With r2SCAN+rVV10, we obtain for monoclinic CaMgF4 [C2/c, monoclinic] a computed band gap of 7.87 eV.
With r²SCAN, we obtain for tetragonal ScZr4N5 [I4/m, tetragonal] a computed band gap of 0.00 eV.
With HSE, we obtain for rhombohedral Ca3Al2O6 (C3A) [R-3c, rhombohedral] a computed band gap of 5.15 eV.
Calculations on hexagonal SrErZn4 [P6/mmm, hexagonal] with r²SCAN (remark: 4f levels left out) yield a computed band gap of 0.00 eV.
With HSE, we obtain for hexagonal LiBaSb [P63/mmc, hexagonal] a computed band gap of 1.28 eV.
Calculations on tetragonal Ba4Bi2O [I4mm, tetragonal] with HSE yield a computed band gap of 1.10 eV.
With HSE, we obtain for tetragonal NdBiO2Cl2 [P4mm, tetragonal] (remark: 4f levels left out) a computed band gap of 3.64 eV.
Calculations on tetragonal Ba2ThS6 [P42/nmc, tetragonal] with HSE yield a computed band gap of 2.28 eV. Experimentally, Ba2ThS6 (P42/nmc) has a band gap of 2.46 eV (optical measurement).